VNbAs2Cl2 (P2/m, monoclinic) (under biaxial strain of +2% in the (010) plane) was studied in PBEsol, where its volume equals 19.5 Å³ per atom. Within PBE+D3(BJ), HgMg3S4 (P3m1, trigonal) (remark: doubtful: it includes the strain energy of another functional's geometry) is found to have a ΔHf of -1.19 eV/atom. MnNiS2 (R-3m, rhombohedral) was studied in PBE (remark: doubtful), where its magnetic moment equals 0.75 μ_B/atom. As measured, MnTe (P63/mmc) has a volume of 25.20 Å³/atom (diffraction). Within r2SCAN, manganese(II) telluride (Fm-3m, cubic) (remark: not the ground state) is found to have a volume of 25.4 Å³ per atom. InNbC2 (P6_3mc, hexagonal) was studied in PET-OMat-S+D3(BJ) (machine-learned potential) (remark: without LO-TO splitting), where its ω_max(Γ) equals 824 cm⁻¹. As measured, Mg2GeO4 (spinel, Fd-3m) has an optical gap of 5.1 eV (film, spectroscopic ellipsometry). spinel magnesium orthogermanate was studied in AM05, where its calculated smallest direct gap equals 3.261 eV. Sn3SiGe4 (Amm2, orthorhombic) (uniaxially strained by -0.8% along [001]) was studied in PBE, where its a-axis lattice constant equals 4.298 Å, its cell parameter along the b axis equals 8.604 Å, its c equals 12.10 Å, its crystallographic density Dx equals 5.010 g cm⁻³, its average nearest-neighbour interatomic distance equals 2.565 Å and its d_min(Sn–first shell) equals 2.627 Å. Within PET-MAD-S 1.6 (machine-learned potential), HfVRe (Imma, orthorhombic) is found to have a ΔHf of -0.41 eV/atom.